Calculated properties

Q: What does DFT-PBEsol give for ordered Zr0.5Ti1.5N (space group Imma) (at 2 GPa) (remark: without LO-TO splitting)?
A: The top zone-centre optical mode is 646 cm-1.

Q: What does DFT-r2SCAN give for AgLaCaSeTe2 (space group Cmcm) (on the lattice of SrLaAgSeTe2) (remark: without LO-TO splitting)?
A: The top zone-centre optical mode is 153 cm-1.

Task: estimate the r2SCAN+D3(BJ) result for NbBS (space group R-3m) (on the lattice of NbBSe) (remark: without LO-TO splitting).
Answer: top zone-centre optical mode 658 cm-1

Task: estimate the HISS result for GaAgCl3Br (space group P1) (+2% uniaxial strain along [100]) (remark: without LO-TO splitting).
Answer: top zone-centre optical mode 374 cm-1

Task: estimate the DFT-r2SCAN result for BiNa4K2As (space group Pmm2) (remark: without LO-TO splitting).
Answer: top zone-centre optical mode 206 cm-1

Q: What does DFT-PBEsol give for InRhRuHf (space group F-43m) (remark: without LO-TO splitting)?
A: The top zone-centre optical mode is 198 cm-1.

Q: What does SevenNet-0 (machine-learned potential) give for NbTaC (space group P21/m) (remark: without LO-TO splitting)?
A: The top zone-centre optical mode is 636 cm-1.

Q: What does DFT-PBEsol give for AuMnSb (space group P4/nmm) (remark: not the ground state; without LO-TO splitting)?
A: The top zone-centre optical mode is 224 cm-1.

Q: What does DFT-r2SCAN give for SnNiF6 (space group R-3) (at 5 GPa) (remark: without LO-TO splitting)?
A: The top zone-centre optical mode is 621 cm-1.

Task: estimate the DFT-PBEsol result for CaLiSn (space group I4/mmm) (remark: without LO-TO splitting).
Answer: top zone-centre optical mode 399 cm-1

Q: What does DFT-PBEsol give for ZrPb (space group Cmcm) (remark: without LO-TO splitting)?
A: The top zone-centre optical mode is 186 cm-1.

Q: What does SevenNet-0 (machine-learned potential) give for Al2AgO3Br (space group Cm) (remark: without LO-TO splitting)?
A: The top zone-centre optical mode is 854 cm-1.

Q: What does DFT-PBEsol give for Mg3PBrI2 (space group Pm) (remark: without LO-TO splitting)?
A: The top zone-centre optical mode is 416 cm-1.

Q: What does HISS give for CoMn2Ge (space group F-43m) (-3% biaxial strain in the (001) plane) (remark: doubtful: the run may have ended in a false, metastable or unconverged electronic or spin state; without LO-TO splitting)?
A: The top zone-centre optical mode is 270 cm-1.

Q: What does PET-OMat-S (machine-learned potential) give for Co3NbSi4 (space group R3) (remark: without LO-TO splitting)?
A: The top zone-centre optical mode is 425 cm-1.

Task: estimate the DFT-r2SCAN result for SrCaCdS3 (space group C2/c) (remark: without LO-TO splitting).
Answer: top zone-centre optical mode 287 cm-1

Q: What does DFT-HSE06 give for Rb3ClBr2 (space group P-3m1) (on the lattice of Cs3ClBr2) (remark: without LO-TO splitting)?
A: The top zone-centre optical mode is 108 cm-1.

Q: What does PET-OMAD-S (machine-learned potential) give for ordered In0.4Al0.6As0.8Sb0.2 (space group R3m) (remark: without LO-TO splitting)?
A: The top zone-centre optical mode is 359 cm-1.

Task: estimate the DFT-HSE06 result for CuNaC2 (space group P4/mmm) (remark: without LO-TO splitting).
Answer: top zone-centre optical mode 2043 cm-1

Task: estimate the DFT-PBEsol result for Al2NP (space group P3m1) (at 4.5 GPa) (remark: without LO-TO splitting).
Answer: top zone-centre optical mode 745 cm-1

Task: estimate the HSE06+D3 result for CaMgVI6 (space group P312) (+2% biaxial strain in the (0001) plane) (remark: without LO-TO splitting).
Answer: top zone-centre optical mode 217 cm-1

Task: estimate the rVV10 result for BiSbAlS4Br (space group Cm) (-0.8% biaxial strain in the (001) plane) (remark: without LO-TO splitting).
Answer: top zone-centre optical mode 332 cm-1

Task: estimate the PET-MAD-S 1.6 (machine-learned potential) result for Cu2ZnY3 (space group P4/mmm) (remark: without LO-TO splitting).
Answer: top zone-centre optical mode 159 cm-1

Q: What does r2SCAN+D3(BJ)-ATM give for WCaO4 (space group P2/c) (remark: without LO-TO splitting)?
A: The top zone-centre optical mode is 915 cm-1.
Experimentally, WCaO4 (scheelite, I41/a) has a highest zone-centre phonon of 912 cm⁻¹ (quoted from earlier observation).

Q: What does DFT-PBEsol give for MgBr2 (space group I-42d) (on the lattice of MgCl2) (remark: without LO-TO splitting)?
A: The top zone-centre optical mode is 314 cm-1.

Q: What does DFT-r2SCAN give for LuAlO3 (space group Pmc21) (remark: without LO-TO splitting)?
A: The top zone-centre optical mode is 838 cm-1.

Task: estimate the DFT-HSE06 result for WBaS4 (space group I41/amd) (remark: without LO-TO splitting).
Answer: top zone-centre optical mode 503 cm-1

Task: estimate the Stillinger-Weber (force field) result for HgCd2SeTe2 (space group Cm) (+2.25% shear strain between [001] and [010]) (remark: without LO-TO splitting).
Answer: top zone-centre optical mode 233 cm-1

Q: What does MACE-MPA-0 (machine-learned potential) give for In2Au3Mg (space group P-3m1) (remark: without LO-TO splitting)?
A: The top zone-centre optical mode is 213 cm-1.

Q: What does DFT-PBEsol give for WC-type RuB (+1% biaxial strain in the (10-10) plane) (remark: without LO-TO splitting)?
A: The top zone-centre optical mode is 540 cm-1.

Q: What does HISS give for Al6PdCa (space group P4/mmm) (-1.6% biaxial strain in the (001) plane) (remark: without LO-TO splitting)?
A: The top zone-centre optical mode is 414 cm-1.

Task: estimate the SevenNet-0 (machine-learned potential) result for Pd2AuLa (space group R3m) (on the lattice of LaAuCu2) (remark: without LO-TO splitting).
Answer: top zone-centre optical mode 212 cm-1